BaCuSeF (space group P4/nmm)
functional: optB86b-vdW
a: 4.220 Å
c-axis lattice parameter: 9.058 Å
expt.: a = 4.239, c = 9.122 Å

Ba₄Ru₃O₁₀ (space group Cmce)
functional: optB86b-vdW
average volume per atom: 14.6 Å3/atom

LaAgSb₂ (space group P4/nmm)
functional: PBEsol, at 300 K with vibrations, on the crystal relaxed again in that
average volume per atom: 25.9 Å3/atom

HoIr (space group Pm-3m)
functional: revTPSS
remark: 4f moments left out
total magnetic moment per atom: 0.00 μB per atom